We ran DFT-PBE on tetragonal Nb-W-Mo compound Nb2WMo2 in I4/mmm (-1.5% uniaxial strain along [100]) and found that its unit-cell parameter c is 16.26 angstrom, its mass density is 11.27 g/cm3, its avg. NN distance r_NN is 2.763 angstrom, its minimum first-shell distance around Nb is 2.776 angstrom, its d_max from Nb to its first coordination shell is 3.354 angstrom and its avg. transverse strain ε_T is 0.402 %.
When monoclinic HfSi4C5 in Cm is calculated with DFT-PBE, the mass density is 5.065 g/cm3, the avg. NN distance r_NN is 1.917 angstrom, the lattice constant a is 10.59 angstrom, the b-axis length is 3.174 angstrom, the unit-cell parameter c is 7.882 angstrom and the angle between the a and c axes of the conventional cell is 119.7 degrees.
When Si2GeO6 in C2 is calculated with GW (G0W0 from PBE), the calculated band-gap energy is 7.66 eV.
We ran DFT-PBE on CuAlTi2O6 in R3 (remark: without LO-TO splitting) and found that its top zone-centre optical mode is 692 cm⁻¹.
When trigonal HfTaNb2N4 (hafnium tantalum niobium nitride) in P3m1 (P3m1 order with 10% unlike pairs) is calculated with DFT-r2SCAN, the energy difference ΔE with respect to the P-6m2 arrangement having 40% dissimilar-atom pairs is 1.009 meV/atom.
We ran DFT-PBEsol on rhombohedral BaFe2TiO6 (barium iron titanium oxide) in R3 (+2% uniaxial strain along [0001], other dimensions held) and found that its magnetic moment per atom is 0.00 Bohr magnetons per atom.
When cubic tricopper nitride in Pm-3m (-2.4% uniaxial strain along [001]) is calculated with DFT-PBEsol, the frequency of the lowest Γ-point optical mode (negative values denote imaginary frequencies) is 84.89 cm⁻¹.
We ran HSE06@PBE on wurtzite magnesium telluride and found that its calculated band-gap energy is 3.13 eV. In the lab, it shows a band gap of 3.49 eV (β, wurtzite, direct).
When hcp elemental cadmium in P6_3/mmc (+2.25% uniaxial strain along [11-20]) is calculated with PET-MAD-S 1.6 (machine-learned potential), the energy relative to the unstrained structure is 0.646 meV/atom and the uniaxial stress (tension positive) is 0.586 GPa.
We ran DFT-r2SCAN on cubic lead(II) titanate in Pm-3m (started as Pmmm) (remark: doubtful: it includes the strain energy of another functional's geometry) and found that its ΔE relative to P4mm is 27.65 meV/atom.
We ran HSE06@PBE on cubic ordered BaHf0.25Zr0.75O3 in Im-3m (-2% biaxial strain in the (001) plane) and found that its calculated direct gap E_g,dir is 5.190 eV.
We ran MACE-MPA-0+D3(BJ) (machine-learned potential) on hexagonal ordered InGa0.5Al0.5O3 in P-6m2 and found that its arithmetic mean of the Voigt and Reuss shear moduli is 78.78 GPa, its isotropic Young's modulus in the Voigt–Reuss–Hill (VRH) scheme is 205.6 GPa, its elastic constant C11 is 262.9 GPa, its elastic constant C12 is 144.2 GPa, its elastic constant C13 is 120.7 GPa and its elastic constant C33 is 283.7 GPa.
We ran DFT-PBEsol on spinel Y2CdS4 in Fd-3m (+0.5% biaxial strain in the (001) plane) (remark: doubtful) and found that its orientationally averaged electronic relative permittivity ε_r,∞ is 6.445 and its directionally averaged long-wavelength refractive index is 2.539.
When orthorhombic Ba3CoVO7 (barium cobalt vanadium oxide) in Aea2 is calculated with PBE+U, the lattice constant a is 5.597 angstrom, the b-axis length is 5.597 angstrom and the unit-cell parameter c is 22.39 angstrom.
We ran HSE06@PBE on gallium monophosphide (+4.5% shear strain between [110] and [001]) and found that its calculated band-gap energy is 1.93 eV. Experimentally, unstrained GaP (cubic, F-43m) has a band gap of 2.26 eV (300 K).
We ran SevenNet-0 (machine-learned potential) on a sheet of In5GaSe6 (indium gallium selenide) (+1.5% biaxial strain in its plane) and found that its energy relative to the unstrained structure is 2.920 meV/atom and its average in-plane stress (tensile positive) is 0.862 N/m.
We ran AM05 on tetragonal ordered Sn0.5Ge0.5O2 in P-42_1m and found that its orientationally averaged effective hole mass (harmonic average) is 1.493 m₀.
When trigonal PbSiP2 in P3m1 (at 2 GPa) is calculated with CHGNet 0.3.0+D3(BJ) (machine-learned potential) (remark: doubtful: it relaxed to a cell whose proportions differ from the given one's by over 8%), the frequency of the lowest Γ-point optical mode (negative values denote imaginary frequencies) is 32.13 cm⁻¹.
When tetragonal SnCSi14 in P-42m is calculated with SCAN (remark: doubtful: it includes the strain energy of another functional's geometry), the formation enthalpy is 0.11 eV atom⁻¹.
We ran DFT-PBE on orthorhombic Ti-Nb-Co compound Ti3NbCo12 in Cmmm (remark: doubtful: it includes the strain energy of another functional's geometry) and found that its formation enthalpy is -0.18 eV atom⁻¹.
When monoclinic lanthanum lutetium oxide in C2/m (-1.5% uniaxial strain along [010]) is calculated with DFT-PBE, the energy relative to the unstrained structure is 0.998 meV/atom and the uniaxial stress (tension positive) is -1.343 GPa.
When trigonal CdPbPCl in P3m1 is calculated with DFT-r2SCAN, the DOS near E_F (about ±0.2 eV) is 0.244 states/eV per atom.
When ZrHfO4 in R-3m is calculated with DFT-PBE, the atomic volume is 11.0 Å³ per atom.
When tetragonal ScMn2AlAs (scandium manganese aluminum arsenide) in I4mm (no spin) is calculated with DFT (LDA), the atomic volume is 14.4 Å³ per atom.
We ran DFT-PBEsol on gamma-magnesium orthogermanate (-1% biaxial strain in the (110) plane) and found that its electron effective mass m* is 0.33 m₀.
We ran DFT-PBE on YScInN3 in Imm2 and found that its atomic volume is 13.1 Å³ per atom.
When tetragonal RbSrInP2 (rubidium strontium indium phosphide) in P-4m2 is calculated with DFT-PBEsol, the mass density is 3.241 g/cm3, the avg. NN distance r_NN is 2.939 angstrom, the lattice constant a is 4.802 angstrom, the unit-cell parameter c is 7.772 angstrom and the mean distance d_avg of the 4 nearest atoms from the Sr site is 2.826 angstrom.
When a sheet of thallium monoiodide is calculated with DFT-PBE, the ionization potential (IP) is 5.34 eV.
We ran PET-OMat-S (machine-learned potential) on γ′-TiCo3 (remark: without LO-TO splitting) and found that its top zone-centre optical mode is 289 cm⁻¹.
When GeSn2C2 in R3m is calculated with vdW-DF, the DOS near E_F (about ±0.2 eV) is 0.295 states/eV per atom.
We ran HSE06@PBE on rhombohedral GaAlO3 (gallium aluminum oxide) in R3c (-0.8% biaxial strain in the (0001) plane) and found that its calculated band-gap energy is 5.45 eV. In the lab, GaAlO3 (alloy, R-3c) shows a band gap of 6.45 eV (film, XPS energy-loss onset).
When orthorhombic La3Si7 (lanthanum silicide) in Cmmm (on the lattice of La3Ge7) is calculated with DFT-PBEsol, the avg. NN distance r_NN is 2.907 angstrom and the avg. 1NN shell distance (Si site) is 2.992 angstrom.